Experiment gives CaF2 (Fm-3m) a volume of 13.59 Å³/atom (diffraction). DFT (LDA) predicts that CaF2 (space group Pnma) has an atomic volume of 11.4 Å3/atom.
mTASK predicts that Cd3In2GaP3Se3 (space group Cm, #8) (+0.8% (010) biaxial strain) has a calculated bandgap energy of 1.78 eV.
SOGGA11-X predicts that AuCOBr (space group Pmn21) (on the lattice of CuCOBr) has a calculated min. direct gap of 5.671 eV.
hybrid DFT (HSE06) gives TaGa2Al (space group I4/mmm, #139) an E_f of -0.27 eV per atom.
WC predicts that WRu3 (space group Pmm2) has an electronic DOS in a window of about ±0.2 eV centered on the Fermi energy of 0.864 states/eV per atom and a ⟨v_F⟩ of 4.467 10⁵ m/s.
PET-OMat-S (machine-learned potential) predicts that CsLiSe (space group P4/nmm, #129) has an atomic volume of 30.0 Å3/atom.
HSE12s gives HfSnSe2Te2 (space group P-3m1) (-3.6% uniaxial strain along [0001], other dimensions held) a calculated bandgap energy of 0.00 eV.
LDA (VWN) predicts that ZrTiBSe (space group R3m, #160) has an electronic DOS in a window of about ±0.2 eV centered on the Fermi energy of 0.504 states/eV per atom and a ⟨v_F⟩ of 3.538 10⁵ m/s.